Computed values

Compound, Symmetry, Case, Method, Volume per atom [A^3/atom], expt.
Al2PAs, Cm, 1.5 GPa, PBEsol, 21.3, -
SrCaHf2O6, Fm-3m, -, PBEsol, 13.5, -
V12AsP6, P-6, -, PBE, 13.0, -
magnesium zinc oxide (MgZn3O4), I-42m, -1.5% (100) biaxial strain, rigid-ion Morse (force field), 11.7, -
aluminum scandium nitride (AlSc2N3), P-3m1, -, LDA, 10.0, -
Co2Al5 intermetallic, P63/mmc, -3% (0001) biaxial strain, EAM (force field), 13.2, unstrained Co2Al5 (P63/mmc): volume = 13.67 Å³/atom (diffraction)
NaVPO5, C2/c, spins ferromagnetic, PBEsol, 10.9, "NaVPO5 (P21/c): volume = 11.10 Å³/atom (293 K, diffraction)"
VMnB2, Amm2, -, PBEsol, 8.4, -